At the HSE06 level, pyrochlore lutetium dititanate (uniaxial [001] strain of -0.5%) shows a calculated lowest direct bandgap of 4.324 eV.
At the HSE12+SOC level, LuTaS4 (space group C2/c) shows a calculated lowest direct bandgap of 1.685 eV.
At the evGW0@PBEsol level, In2AlN3 (space group I-4m2, tetragonal) shows a calculated lowest direct bandgap of 1.211 eV.
At the r2SCAN level, AgCd2InSe2S2 (space group Fmm2, orthorhombic) shows a calculated lowest direct bandgap of 0.913 eV.
According to PBEsol, RbGaGeBr6 (space group P312, trigonal) (cell parameters taken from RbScGeBr6) has a calculated lowest direct bandgap of 2.176 eV.
According to r2SCAN+D3(BJ), TiAs2S6 (space group R3, rhombohedral) (+1.5% (0001) biaxial strain) has a calculated lowest direct bandgap of 1.596 eV.
At the GW (G₀W₀@r2SCAN) level, KYSSe (space group R3m, rhombohedral) shows a calculated lowest direct bandgap of 4.449 eV.
At the B1WC level, CdHgZn2Se4 (space group R3m, rhombohedral) shows a calculated lowest direct bandgap of 0.917 eV.
According to HSE06, AlBAs2 (space group R3m, rhombohedral) (-3% strain along [1-100], no Poisson relaxation) has a calculated lowest direct bandgap of 1.393 eV, an E_strained − E_unstrained of 9.784 meV/atom and a σ_uniaxial (tensile > 0) of -5.864 GPa.
At the r2SCAN level, InGa2Al2N5 (space group Imm2, orthorhombic) shows a calculated lowest direct bandgap of 1.918 eV.
According to HSE06, ordered Hg0.5Mg0.5Se (space group Pmc21, orthorhombic) (+2.4% (001) biaxial strain) has a calculated lowest direct bandgap of 1.476 eV, an E_strained − E_unstrained of 8.234 meV/atom and a mean in-plane stress (negative in compression) of 1.931 GPa.
At the HSE06 level, ordered PbS0.5Te0.5 (space group I-42d, tetragonal) shows a calculated lowest direct bandgap of 1.041 eV.
According to HSE06, LaAlSeS (space group Pm) (+1.6% biaxial strain in the (001) plane, other dimensions held) has a calculated lowest direct bandgap of 1.387 eV.
At the WC level, zinc-blende ZnS (space group F-43m) (+1% uniaxial strain along [110]) shows a calculated lowest direct bandgap of 1.941 eV. As measured, unstrained ZnS (sphalerite, F-43m) has a band gap of 3.6 eV (at Γ).
At the HSE06 level, In3P2Sb (space group I-4m2) shows a calculated lowest direct bandgap of 0.624 eV.
At the r2SCAN+D4 level, beryllia (BeO) (space group Pm-3n, cubic) (at p = 5 GPa) shows a calculated lowest direct bandgap of 5.896 eV. In the lab, BeO (wurtzite, P63mc) at ambient pressure shows a band gap of 10.6 eV.
At the MS2 level, ordered In0.5Al0.5Sb (space group Pmm2, orthorhombic) shows a calculated lowest direct bandgap of 0.853 eV.
According to DD-RSH-CAM, Sn3GeSe4 (space group Pm) (-0.75% uniaxial strain along [010]) has a calculated lowest direct bandgap of 1.389 eV.
At the EV93 level, zincblende beryllium sulphide (space group F-43m, cubic) (biaxially strained by +1.5% in the (110) plane, cell otherwise fixed) shows a calculated lowest direct bandgap of 5.673 eV.
At the PBEsol+D3(BJ) level, orthorhombic indium(II) sulfide shows a calculated lowest direct bandgap of 1.460 eV. Measurements on it find a smallest direct gap of 2.58 eV (orthorhombic, single crystal, 10 K, optical absorption).
According to M08-HX, Sc2S2Te (space group Immm) (+1.5% biaxial strain in the (100) plane) has a calculated lowest direct bandgap of 4.646 eV.
According to RS-DDH, AlP (space group P42/mnm) (+1% biaxial strain in the (100) plane) has a calculated lowest direct bandgap of 2.436 eV. When unstrained AlP (F-43m) is measured, the smallest direct gap is 3.62 eV.
At the HSE06 level, MgLaNO (space group Pmc21, orthorhombic) shows a calculated lowest direct bandgap of 2.168 eV, a polycrystalline shear modulus in the Voigt-Reuss-Hill approximation of 30.14 GPa, an E_Hill of 81.61 GPa, a ν (Hill average) of 0.354, a polycrystalline longitudinal sound velocity of 5.213 km/s and a transverse acoustic velocity vT in polycrystalline form of 2.480 km/s.
According to HSE06, MgAsPN4 (space group Cc, monoclinic) has a calculated lowest direct bandgap of 4.257 eV.